Computed values

crystal & symmetry & case & method & remark & theoretical band gap [eV] & measured \\
\hline
Sc3ZrCu2 & P4/mmm & +2.4% biaxial strain in the (001) plane & hybrid DFT (HSE06) & - & 0.00 & - \\
GeO & Pca21 & - & DD-PBE0 & - & 3.06 & - \\
SnPt3O8 & C2/m & - & M08-SO & - & 5.30 & - \\
HfTi3Ga4Sb4 & I4mm & - & OFR2 & - & 0.00 & - \\
C & Fd-3m & under uniaxial strain of +1.2% in the [111] direction & DFT (PBEsol) & - & 3.99 & unstrained C (diamond, Fd-3m): band gap = 5.33 eV \\
TmBi2O4Br & P4/mmm & (001) in-plane biaxial strain of -0.75% & HISS & doubtful: the run may have ended in a false, metastable or unconverged electronic or spin state & 0.00 & - \\
CoCu2In2 & P3m1 & at 16 gigapascals & WC & - & 0.00 & - \\
CsK2I3 & P-3m1 & - & TM & - & 3.98 & - \\
InGa5P5Sb & P3m1 & (0001) in-plane biaxial strain of -1.2% & sX-LDA & - & 0.31 & - \\
CdPbSnSe2Te & Imm2 & - & HSE12s & doubtful & 0.37 & - \\
NaAg2BiCl6 & R3 & - & hybrid DFT (HSE06) & - & 4.19 & - \\
CdInNO & Pmc21 & cell parameters taken from ZnInNO & DFT (PBEsol) & - & 0.00 & - \\
Hf2RhCu3 & P4mm & at 16 gigapascals & hybrid DFT (HSE06) & - & 0.00 & - \\
sphalerite (ZnS) & - & - & ωB97X & - & 8.03 & band gap = 3.6 eV (β, 0 K) \\
4H-SnS2 & - & -3.6% uniaxial deformation along [11-20], cell otherwise fixed & TASK & - & 1.90 & unstrained SnS2 (4-layer polytype, P63mc): band gap = 2.22 eV (optical absorption) \\
Rb2CN2 & C2/m & - & SCAN & - & 3.29 & - \\
cubic CeO2 & - & [001]–[110] shear strain: +3% & hybrid DFT (HSE06) & - & 3.50 & unstrained CeO2 (fluorite, Fm-3m): band gap = 3.2 eV (single crystal, UV-visible absorption) \\
Ca2PtInN & P4/mmm & - & DFT (PBEsol) & - & 0.00 & - \\
AlSiP & R3m & - & hybrid DFT (HSE06) & - & 1.81 & - \\
ScZnPO & P4/nmm & cell parameters taken from YZnPO & DFT (r2SCAN) & - & 0.77 & - \\
LuRhPt & Imma & - & DFT (r2SCAN) & - & 0.00 & - \\
wurtzite CdSe & P63mc & at 8 GPa & HSE06@PBE & - & 1.69 & CdSe (P63mc) at ambient pressure: band gap = 1.74 eV (300 K) \\
NiPt5Fe2 & I4/mmm & (001) in-plane biaxial strain of -3.6% & DFT (LDA) & - & 0.00 & - \\
HfZrPtS6 & Cm & - & GW (G0W0 from HSE06) & - & 2.19 & - \\
AlPO4 & P21 & -2.4% biaxial strain in the (001) plane & HISS & - & 8.45 & unstrained AlPO4 (phase not stated): optical gap = 8.1 eV \\
SrHg3Ga & I4mm & under uniaxial strain of -0.75% in the [100] direction & hybrid DFT (HSE06) & - & 0.00 & - \\
Li2Ga2SeS3 & C2 & - & rev-vdW-DF2 & - & 2.48 & - \\
Zr2Ru & P-3m1 & - & HSE12 & - & 0.00 & - \\
Hf2SnSiO8 & Cmm2 & - & DD-r²SCANH & - & 5.73 & - \\
K2Tl3InBr6 & C2 & - & hybrid DFT (HSE06) & - & 3.35 & - \\
Sr2CN2F2 & P-3m1 & - & WC & - & 3.85 & - \\
Ca6Se3O2 & C2/m & +1% biaxial strain in (001), no Poisson relaxation & hybrid DFT (HSE06) & - & 0.71 & - \\